Simulation summary

HSE gives a sheet of Ga2SeS a theoretical band gap of 3.12 eV. HISS gives the (010) facet of Ca1 Sr5 (space group #59) (slab thickness = 18.7 Å) a theoretical band gap of 0.00 eV. HSE predicts that Cd1 Fe2 Mn2 Ta1 (space group #5) has a theoretical band gap of 0.00 eV. vdW-DF3-opt2 gives the (010) facet of Ni2 Sc2 Si1 (space group #15) (slab thickness = 5.0 Å) a theoretical band gap of 0.00 eV. r²SCAN gives the (010) facet of C2 Fe2 La1 (space group #70) (slab thickness = 6.4 Å) a theoretical band gap of 0.00 eV. HSE predicts that Al4 Ba1 Ga2 (space group #65) has a theoretical band gap of 0.00 eV. HSE predicts that a (110) film of Nb2WMo (about 9 Å thick, with Ta for the outermost Mo) has a theoretical band gap of 0.00 eV. HSE12s predicts that silver orthosilicate (space group #86) has a theoretical band gap of 2.14 eV. HISS gives the (010) facet of Ga1 In3 P3 Sb1 (space group #38) (slab thickness = 20.9 Å) a theoretical band gap of 1.01 eV. HSE predicts that Al5 Ni1 Pd1 Sr1 (space group #44) has a theoretical band gap of 0.00 eV. GW (G0W0@r²SCAN) predicts that KRb3Ge2I8 (space group Amm2) has a theoretical band gap of 1.69 eV. HSE12s predicts that the (100) facet of Cl2 Li1 Rb1 (space group #129) (slab thickness = 4.7 Å) has a theoretical band gap of 6.28 eV. rSCAN predicts that the (101) facet of Au1 Zr1 (space group #123) (slab thickness = 9.8 Å) has a theoretical band gap of 0.00 eV. rev-vdW-DF2 gives a sheet of Bi4Sb2SeTe8 (space group Cm) (2 layers) a theoretical band gap of 0.46 eV. M11-L predicts that Ag1 Cu1 (space group #51) has a theoretical band gap of 0.00 eV. HISS gives the (11-20) surface of CdZn3S4 (space group R3m) (5.8 Å film) a theoretical band gap of 3.84 eV. In the lab, Cd0.25Zn0.75S (alloy, P63mc) shows a band gap of 3.2 eV (film, optical absorption). HSE12s+SOC predicts that the (100) facet of In1 Ir2 Zr1 (space group #139) (slab thickness = 8.6 Å) has a theoretical band gap of 0.00 eV. HSE predicts that the (100) facet of Al1 Co2 Ni1 (space group #119) (slab thickness = 3.6 Å) has a theoretical band gap of 0.00 eV. HISS predicts that the (001) facet of Co1 Hf1 Si1 (space group #62) (slab thickness = 10.5 Å) has a theoretical band gap of 0.00 eV. HSE gives the (101̄0) facet of Ge2 Ni3 Sr1 (space group #194) (slab thickness = 3.5 Å) a theoretical band gap of 0.00 eV. DD-PBE0 predicts that aluminum antimonate (space group #12) has a theoretical band gap of 5.26 eV. HISS gives the (100) facet of Al1 In2 Sb3 (space group #36) (slab thickness = 8.9 Å) a theoretical band gap of 0.00 eV. GGA-PBEsol gives the (100) facet of Rh1 Sn2 Sr1 Zn1 (space group #129) (slab thickness = 9.1 Å) a theoretical band gap of 0.00 eV. HSEsol gives the (100) facet of Bi1 In1 Sn1 (space group #107) (slab thickness = 5.4 Å) a theoretical band gap of 0.00 eV.